β-indium(II) selenide (uniaxial ε_[1-100] = +2%, ε⊥ = 0) was studied in HSE06+D3 (remark: without LO-TO splitting), where its top zone-centre optical mode equals 226 cm^-1. Measurements on unstrained InSe (P63/mmc) find a highest zone-centre phonon of 227 cm⁻¹ (micro-Raman at room temperature). Within vdW-DF3-opt2, hR24-tungsten triboride (R-3m) is found to have a DOS near EF (about ±0.2 eV) of 0.103 states/eV per atom. Al3 Ti4 (P6/mmm) was studied in LDA, where its ΔEf equals -0.4 eV atom⁻¹. S1 Se3 Sn1 W1 (P3m1) (at the lattice parameters of TiWSSe3) was studied in TM, where its DOS near EF (about ±0.2 eV) equals 0.229 states/eV per atom. Within PBEsol, Ga2 In1 Sr1 Zn1 (C2) is found to have an average volume per atom of 22 Å³ per atom. Bi1 La3 O3 (C2/m) was studied in MACE-MPA-0 (machine-learned potential), where its average volume per atom equals 23 Å³ per atom. Within PBEsol, Al2 Bi1 Sb1 (I-42d) (remark: doubtful) is found to have a lattice thermal conductivity (κxx + κyy + κzz)/3 at 300 K of 12.92 W m⁻¹ K⁻¹, a lattice thermal conductivity perpendicular to the c axis at 300 K of 13.10 W m⁻¹ K⁻¹, a lattice contribution to the c-axis thermal conductivity at 300 K of 12.55 W m⁻¹ K⁻¹ and an isotopically pure lattice thermal conductivity κ_pure at 300 K, averaged over x, y and z of 12.96 W m⁻¹ K⁻¹. Hg1 Mg3 O4 (R-3m) was studied in r2SCAN, where its ρ equals 6.672 g/cm3, its ⟨dNN⟩ equals 2.147 Å, its cell parameter a equals 3.056 Å, its c equals 31.16 Å and its average distance from the Hg site to its 6 nearest neighbors equals 2.431 Å.